Calculated properties

1. TiAl2Si (I-4m2): phonons alone in r2SCAN, at 300 K electron MFP at room temperature from r²SCAN 18.8 nm
2. Na2MgGeS4 (Pc): a fit to the RPA's screening (on r2SCAN's bands) inverse screening length μ 1.20 Å⁻¹
3. ScZrB2 (R3m): r2SCAN net spin moment 0.0 μB per atom
4. CaGa2N2 (P-6m2): a calculation of effective masses (r2SCAN on HSE06's structure, without spin-orbit coupling) average hole effective mass (r2SCAN) 0.39 m0, electron density-of-states effective mass 0.21 m0, minimum directional electron effective mass 0.14 m0, effective electron mass mn* in the direction of largest mass 0.27 m0, energy separation to the next conduction band at the CBM 2.04 eV, DOS effective mass md* for holes 1.03 m0
5. Cs3NaTiO4 (Pnma): r2SCAN formation energy from the elements -2.2 eV atom⁻¹
6. YBiMoO6 (Pca21): r2SCAN εs 21
7. lithium oxalate (P2_1/c): HSE06+D3 theoretical bandgap energy 5.2 eV
8. InCrS3 (R3c): r2SCAN+rVV10 cell volume per atom 19 Å^3/atom
9. zircon-type lutetium phosphate (I4_1/amd): r2SCAN+D4 formation energy from the elements -3.3 eV atom⁻¹ [experimental value: formation enthalpy = -1956 kJ/mol (powder, 298.15 K, oxide-melt solution calorimetry)]
10. Nb2CN (R-3m): r2SCAN net spin moment 0.0 μB per atom
11. NbVB2 (Amm2): r2SCAN electron-phonon resistivity at 300 K 12 μΩ-cm
12. Ni6SnSe2 (I-4m2): r2SCAN+rVV10 solar absorptance αs (flat surface) 37 %, quasi-static Q_LSPR (−ε1/ε2) at 633 nm 0.68, 633 nm reflectivity 66 %, visible light transmission (VLT) at 10 nm film thickness 34 %, polarization-dependent reflectance difference (633 nm) 2 points, second-highest principal plasma energy divided by the highest 1
13. PdCdBi (F-43m): r2SCAN cell volume per atom 23 Å^3/atom
14. RbNd2CuS4 (Cmcm): r2SCAN density 4.64 g/cm^3, E_hull (compound itself excluded from the hull) -23 meV atom⁻¹
15. silver thiophosphate (Cm): at 0 K, r2SCAN maximum rij^S 4.10 pm/V, constant-strain EO figure of merit n³r in the most favorable direction 65.8 pm/V, maximum clamped n³r/ε (ε along the applied field) 7.08 pm/V
16. antimonyl iodide (P4/nmm): r2SCAN+D4 minimum energy spacing between the highest and second-highest valence bands near the band edge 0.00 eV, smallest principal effective mass of holes 0.57 m0, largest principal effective mass of holes 6.95 m0, splitting between the top two valence bands at the VBM 0.29 eV, hole effective mass averaged in the layer plane 0.57 m0